{"formula": "zinc-blende InN(110) slab", "case": "3.5 Å slab", "xc": "PBEsol", "electron affinity χ [eV]": 4.4, "measured": "InN (P63mc): electron affinity 5.8 eV (approximate)"}
{"formula": "K2GeF6", "sg": "P-3m1", "case": "(10-10) surface, 19.5 Å film", "xc": "RPBE", "electron affinity χ [eV]": 0.8}
{"formula": "ordered Ge0.5Si0.5O2(010) slab", "sg": "#65", "case": "12.3 Å slab", "xc": "r2SCAN", "electron affinity χ [eV]": 5.0}
{"formula": "ordered Mg0.5Hg0.5Se(11-20) slab", "sg": "#160", "case": "8.6 Å slab", "xc": "r2SCAN", "electron affinity χ [eV]": 4.3}
{"formula": "BiSbSe2Te", "sg": "#166", "case": "nanosheet, 2-layer", "xc": "TPSS", "electron affinity χ [eV]": 4.7}
{"formula": "MgGaInO4(11-20) slab", "sg": "#160", "case": "5.0 Å slab", "xc": "PBEsol", "electron affinity χ [eV]": 4.2}
{"formula": "alpha-LiAlO2", "sg": "R-3m", "case": "(11-20) surface, 5.6 Å film", "xc": "PBEsol", "electron affinity χ [eV]": 2.4}
{"formula": "CuP2(001) slab", "sg": "#14", "case": "13.7 Å slab", "xc": "PBEsol", "electron affinity χ [eV]": 5.2}
{"formula": "BiIr2NbS8", "case": "neutral Ir vacancy (site 2 of 2) in a sheet, 36-atom cell", "xc": "LDA", "electron affinity χ [eV]": 5.8}
{"formula": "AlIn2PSb2(010) slab", "sg": "#44", "case": "11.0 Å slab", "xc": "PBEsol", "electron affinity χ [eV]": 4.3}
{"formula": "ordered SnS0.5Se0.5", "case": "nanosheet", "xc": "PBE", "remark": "doubtful: the k-points may have missed a band edge, or a crossing of bands", "electron affinity χ [eV]": 3.3}
{"formula": "Li2NbBiO6", "sg": "R-3", "case": "(11-20) surface, 10.4 Å film", "xc": "vdW-DF-cx", "electron affinity χ [eV]": 6.3}
{"formula": "AlGaInN3(100) slab", "sg": "#4", "case": "9.8 Å slab", "xc": "r2SCAN", "electron affinity χ [eV]": 3.8}
{"formula": "4H-SnS2", "sg": "P63mc", "case": "sheet, 1 layer", "xc": "PBEsol+D3(BJ)", "electron affinity χ [eV]": 5.3, "measured": "SnS2 (P-3m1): electron affinity 4.2 eV"}
{"formula": "VCoSi", "sg": "F-43m", "case": "(110) surface, 11.5 Å film", "xc": "r2SCAN", "electron affinity χ [eV]": 4.4}
{"formula": "ordered HfS1.5Se0.5", "case": "nanosheet", "xc": "r2SCAN", "electron affinity χ [eV]": 5.1}
{"formula": "HPbOCl", "sg": "C2/m", "case": "sheet, 2 layers", "xc": "rev-vdW-DF2", "electron affinity χ [eV]": 3.2}
{"formula": "Sb2Se2Te", "sg": "#160", "case": "nanosheet, 3-layer", "xc": "PBE0@PBE", "remark": "doubtful", "electron affinity χ [eV]": 5.0}
{"formula": "monoclinic HfO2", "sg": "P21/c", "case": "(001) surface, 5.2 Å film", "xc": "PBE", "electron affinity χ [eV]": 2.9, "measured": "HfO2 (phase not stated): electron affinity 2.7 eV"}
{"formula": "zinc-blende AlP(110) slab", "sg": "#216", "case": "11.6 Å slab", "xc": "rSCAN", "electron affinity χ [eV]": 4.5}
{"formula": "In2GaSb2As", "sg": "Cm", "case": "(010) surface, 4.5 Å film", "xc": "PBE", "electron affinity χ [eV]": 3.8}
{"formula": "ordered Zr0.5Ti0.5O2(100) slab", "sg": "#51", "case": "9.7 Å slab", "xc": "HSE06", "electron affinity χ [eV]": 3.6}
{"formula": "LiMgP(10-10) slab", "sg": "#189", "case": "5.7 Å slab", "xc": "PBEsol", "electron affinity χ [eV]": 3.6}
{"formula": "wurtzite BP(10-10) slab", "case": "5.5 Å slab", "xc": "AM05", "electron affinity χ [eV]": 4.4}
{"formula": "La2O2Se(11-20) slab", "sg": "#164", "case": "8.1 Å slab", "xc": "PBE", "electron affinity χ [eV]": 1.8}
{"formula": "InSb", "case": "(110)-oriented slab, thickness ≈ 9 Å, Bi substituted for the outermost Sb", "xc": "PBEsol", "electron affinity χ [eV]": 3.7}
{"formula": "BN", "sg": "#187", "case": "nanosheet, layer count 1", "xc": "r2SCAN", "electron affinity χ [eV]": 0.8, "measured": "BN (cubic, F-43m): electron affinity -0.3 eV"}
{"formula": "MgCdSTe(11-20) slab", "sg": "#156", "case": "4.3 Å slab", "xc": "PBE+D3", "electron affinity χ [eV]": 3.0}
{"formula": "delafossite GaAgO2(11-20) slab", "sg": "#166", "case": "7.5 Å slab", "xc": "r2SCAN", "electron affinity χ [eV]": 4.3}
{"formula": "In2Cu3ScO6(010) slab", "sg": "#12", "case": "14.8 Å slab", "xc": "PBE", "electron affinity χ [eV]": 3.7}
{"formula": "AlInScN3(11-20) slab", "sg": "#156", "case": "7.8 Å slab", "xc": "PBEsol", "electron affinity χ [eV]": 3.8}
{"formula": "AlSb(110) slab", "sg": "#216", "case": "8.8 Å slab", "xc": "LAK", "electron affinity χ [eV]": 3.9, "measured": "electron affinity 3.6 eV ((110) face, photoelectric threshold minus the band gap)"}